Calculated properties

hexagonal TaIrGe (space group P-6m2); r²SCAN; phonon-limited in-plane resistivity ρab at 300 K 19.99 uOhm cm; phonon resistivity ρph parallel to c at T = 300 K 24.48 uOhm cm; EPC constant λ 0.254; electronic mean free path ℓ at 300 K 12.43 nm
tetragonal VPtGa2 (space group P4/mmm); LDA; average volume per atom 13.8 Å^3/atom
orthorhombic BaSrH2N2 (space group Amm2); r2SCAN+D3(BJ); average volume per atom 16.4 Å^3/atom
cubic LaFeO3; LAK (remark: doubtful: it includes the strain energy of another functional's geometry); ΔHf -2.78 eV per atom; vs experimental value: LaFeO3 (Pnma): formation enthalpy -1351 kJ/mol, or -2.801 eV/atom (compiled experimental thermochemistry)